Simulation summary

Task: estimate the r2SCAN result for NbW2Ge2Si4 (Fmm2, orthorhombic).
Answer: bulk modulus B_0 201 GPa

Q: What does SevenNet-0+D3(BJ) (machine-learned potential) give for BeCdGeO4 (I-4)?
A: The bulk modulus B_0 is 92 GPa.

Task: estimate the Stillinger-Weber (force field) result for Cd3HgS2Te2 (Pmm2, orthorhombic).
Answer: bulk modulus B_0 49 GPa

Q: What does PBEsol give for Pt2Tl3 (P-3m1, trigonal)?
A: The bulk modulus B_0 is 98 GPa.

Q: What does MACE-MPA-0 (machine-learned potential) give for Ga2Al4P3As3 (Cm, monoclinic)?
A: The bulk modulus B_0 is 84 GPa.

Q: What does SevenNet-0 (machine-learned potential) give for Mn2FeAl2B2 (Cmmm, orthorhombic) (remark: doubtful: it relaxed to a cell whose proportions differ from the given one's by over 8%)?
A: The bulk modulus B_0 is 215 GPa.

Task: estimate the PBEsol result for BaLuTe2F (P4/mmm, tetragonal).
Answer: bulk modulus B_0 53 GPa

Q: What does PET-MAD-S 1.6 (machine-learned potential) give for Cd2HgSeTe2 (Imm2, orthorhombic)?
A: The bulk modulus B_0 is 49 GPa.

Q: What does MACE-MPA-0 (machine-learned potential) give for orthorhombic perovskite YbGaO3?
A: The bulk modulus B_0 is 133 GPa.

Q: What does PBEsol give for LuSc2InN4 (P2/m, monoclinic)?
A: The bulk modulus B_0 is 196 GPa.

Q: What does PET-OMAD-S (machine-learned potential) give for HfPd2Al (P63/mmc, hexagonal)?
A: The bulk modulus B_0 is 152 GPa.

Task: estimate the HSE12 result for W2Co3Cu (R-3m, rhombohedral).
Answer: bulk modulus B_0 236 GPa

Task: estimate the PBEsol result for NbRuN (P4/nmm, tetragonal).
Answer: bulk modulus B_0 308 GPa

Task: estimate the PET-OMAD-S (machine-learned potential) result for ZrAgAl (P-62m, hexagonal).
Answer: bulk modulus B_0 118 GPa

Task: estimate the rev-vdW-DF2 result for NbP (I41md).
Answer: bulk modulus B_0 189 GPa
Measurements on it find a bulk modulus of 207 GPa (synchrotron XRD in a diamond anvil cell).

Q: What does HSE06 give for SrLiBi (P-6m2, hexagonal)?
A: The bulk modulus B_0 is 30 GPa.

Task: estimate the PET-OMat-S (machine-learned potential) result for Sr2IrPtSi2 (P-4m2, tetragonal).
Answer: bulk modulus B_0 62 GPa

Q: What does PET-OMat-S (machine-learned potential) give for Co4Ni3 (I4/mmm, tetragonal)?
A: The bulk modulus B_0 is 178 GPa.

Q: What does MACE-MPA-0 (machine-learned potential) give for SrCaPb4O10 (P1, triclinic)?
A: The bulk modulus B_0 is 90 GPa.

Q: What does HSE06+D3 give for TiSeS4 (P2/m, monoclinic) (on the lattice of ZrSeS4)?
A: The bulk modulus B_0 is 20 GPa.

Task: estimate the PET-OMat-S (machine-learned potential) result for Pb2MgSn2Se5 (R-3m, rhombohedral).
Answer: bulk modulus B_0 47 GPa

Task: estimate the PET-OMat-S (machine-learned potential) result for Na2TlBr3 (Immm).
Answer: bulk modulus B_0 17 GPa

Task: estimate the MACE-MPA-0 (machine-learned potential) result for K2Mn2STeSe (Cm, monoclinic).
Answer: bulk modulus B_0 18 GPa

Q: What does PBEsol give for Ca2Pd4AgSb3 (P-4m2, tetragonal)?
A: The bulk modulus B_0 is 89 GPa.